According to PET-OMAD-S (machine-learned potential), Li3YSc2S3Te3 (space group P31m) (+1.6% biaxial strain in the (10-10) plane) (remark: without LO-TO splitting) has a highest zone-center phonon of 358 cm-1.
According to PBEsol+SOC, LaIr3B2 (space group #191) has a density of states within about 0.2 eV of the Fermi level of 0.402 states/eV per atom.
Measurements on BN (F-43m) find a volume of 5.91 Å³/atom (diffraction). According to rVV10, BN (space group #42) has a volume of 9.1 Å³/atom.
According to r2SCAN+SOC, Sn2SiGe3 (space group #8) has a volume of 26.1 Å³/atom.
According to r²SCAN, In3Ga2Bi5 (space group #160) (remark: without LO-TO splitting) has a highest zone-center phonon of 180 cm-1.
At the r²SCAN level, MgAl2GeN4 (space group #82) (remark: doubtful) shows a hole mass (harmonic mean over directions) of 1.522 m_e.
At the DFT-LDA level, AgGeSb (space group #198) (remark: doubtful: it includes the strain energy of another functional's geometry) shows a formation energy of 0.22 eV/atom.
According to AM05, ZrNbAl6 (space group #12) has a volume of 16.4 Å³/atom.